{"compound": "TiSi3O8", "space_group": "P-4", "method": "rigid-ion Morse (force field)", "remark": "doubtful", "average volume per atom [Å^3/atom]": 18}
{"compound": "Mg2HgO3", "space_group": "P4_2/mmc", "method": "HSE06", "average volume per atom [Å^3/atom]": 17}
{"compound": "Ag3HF2", "space_group": "P-3m1", "method": "LDA", "average volume per atom [Å^3/atom]": 12}
{"compound": "Li3NbS3Te", "space_group": "R3m", "method": "PBEsol", "average volume per atom [Å^3/atom]": 29}
{"compound": "Cu2Ga2TeS3", "space_group": "C2", "method": "PET-MAD-S 1.6 (machine-learned potential)", "average volume per atom [Å^3/atom]": 21}
{"compound": "Cs2KAl3Bi3H3", "space_group": "R3", "method": "PBEsol", "average volume per atom [Å^3/atom]": 28}
{"compound": "Lu2CrAuC", "space_group": "P4/mmm", "system": "at 4 GPa", "method": "PBEsol", "average volume per atom [Å^3/atom]": 17}
{"compound": "Ag2P", "space_group": "Fm-3m", "method": "r2SCAN-L", "average volume per atom [Å^3/atom]": 19}
{"compound": "NiCo2Ge2", "space_group": "P3m1", "method": "HSE03", "average volume per atom [Å^3/atom]": 12}
{"compound": "hexagonal TaB2", "system": "-1.2% biaxial strain in the (10-10) plane", "method": "HSE06", "average volume per atom [Å^3/atom]": 9, "expt.": "unstrained TaB2 (P6/mmm): volume 8.81 Å³/atom (diffraction)"}
{"compound": "LaPtAsO", "space_group": "P4/nmm", "method": "r2SCAN", "average volume per atom [Å^3/atom]": 19}
{"compound": "Ru2Al3", "space_group": "I4/mmm", "system": "-1.5% biaxial strain in the (110) plane", "method": "PBEsol", "average volume per atom [Å^3/atom]": 13}
{"compound": "BaSrAlGe", "space_group": "Amm2", "method": "PET-OMat-S (machine-learned potential)", "average volume per atom [Å^3/atom]": 34}
{"compound": "CdHgTe2", "space_group": "P3m1", "method": "PET-OMAD-S (machine-learned potential)", "average volume per atom [Å^3/atom]": 34}
{"compound": "RhB", "space_group": "P63/mmc", "method": "HSE06", "average volume per atom [Å^3/atom]": 10}
{"compound": "AgInBr4", "space_group": "I-4", "system": "at 3 GPa", "method": "PBEsol", "average volume per atom [Å^3/atom]": 28}